orthorhombic Al2Ti (space group Immm, #71) | LDA | volume: 15.6 Å³ per atom [lab value: Al2Ti (Cmmm): volume 16.09 Å³/atom (diffraction)]
NaS4I (space group I41/amd) | MACE-MPA-0 (machine-learned potential) | volume: 28.7 Å³ per atom
rock-salt lithium chloride | r2SCAN | volume: 16.6 Å³ per atom [lab value: volume 17.00 Å³/atom (diffraction)]
B2 LaZn | r2SCAN | volume: 26.4 Å³ per atom [lab value: volume 26.37 Å³/atom (diffraction)]
hexagonal Pt3Ir (space group P-6m2, #187) | PET-OMat-S (machine-learned potential) | volume: 15.4 Å³ per atom
β-mercury sulfide | Stillinger-Weber (force field) | volume: 25.1 Å³ per atom [lab value: volume 25.05 Å³/atom (diffraction)]
Ti2AlC MAX phase, +3% equibiaxial strain in (0001) | CHGNet 0.3.0 (machine-learned potential) | volume: 14.4 Å³ per atom
trigonal Pt2Ga3 (space group P-3m1, #164) | r2SCAN | volume: 16.4 Å³ per atom [lab value: volume 15.95 Å³/atom (diffraction)]
pyrite-type nickel diarsenide (space group Pa-3, #205) | PET-OMAD-S (machine-learned potential) | volume: 15.6 Å³ per atom [lab value: volume 16.01 Å³/atom (diffraction)]
cubic boron arsenide (space group F-43m, #216), pressurized to 3 GPa | PBE | volume: 13.7 Å³ per atom [lab value: BAs (F-43m) at ambient pressure: volume 13.63 Å³/atom (diffraction)]
rhombohedral NaNCO (space group R3m, #160) | optB86b-vdW | volume: 13.9 Å³ per atom [lab value: volume 13.93 Å³/atom (diffraction)]
Ca3MgO4 (space group Pm-3m) | PET-OMAD-S (machine-learned potential) | volume: 12.7 Å³ per atom